Calculated properties

Task: estimate the PBEsol result for iron trigallide (FeGa3) (P42/mnm, no. 136).
Answer: volume 15.4 Å³/atom
As measured, FeGa3 (P42/mnm) has a volume of 16.12 Å³/atom (diffraction).

Q: What does revPBE+D3 give for diiron arsenide (Fe2As) (P4/nmm, no. 129)?
A: The spin moment of Fe is 1.96 μB.
When it is measured, the ordered moment is 1.28 μB (Cu2Sb type, for Fe, site M(I)).

Task: estimate the r²SCAN result for monoclinic CuF2 (P21/c).
Answer: lattice constant a 3.327 Å, lattice constant b 4.548 Å, lattice constant c 5.317 Å and cell angle β 120.61 degrees
Experiment gives CuF2 (P21/c) a = 3.294, b = 4.568, c = 5.358 Å (4.2 K, neutron powder diffraction, on the paper's own axes).

Task: estimate the vdW-DF2 result for Sc5Ge3 (P63/mcm, no. 193).
Answer: formation energy -0.71 eV/atom

Task: estimate the PBE+U result for hexagonal chromium monohydride (P63/mmc, no. 194).
Answer: volume 9.7 Å³/atom

Task: estimate the r²SCAN result for indium monotelluride-II.
Answer: lattice constant a 6.230 Å
Experiment gives it a = 6.16 Å (NaCl type, made at high pressure and temperature).

Q: What does r2SCAN-L give for monoclinic gallium(III) sulfide (Cc, no. 9)?
A: The lattice constant a is 11.249 Å, the lattice constant b is 6.457 Å, the lattice constant c is 7.066 Å and the cell angle β is 121.09 degrees.
As measured, it has a = 11.127, b = 6.412, c = 7.038 Å (monoclinic alpha'-Ga2S3, 300 K, powder XRD, on the paper's own axes).

Task: estimate the PBE+D3 result for monoclinic cadmium metasilicate.
Answer: lattice constant a 7.003 Å, lattice constant b 7.320 Å, lattice constant c 15.157 Å and cell angle β 94.87 degrees
Experimentally, it has a = 6.946, b = 7.256, c = 15.07 Å (on the paper's own axes).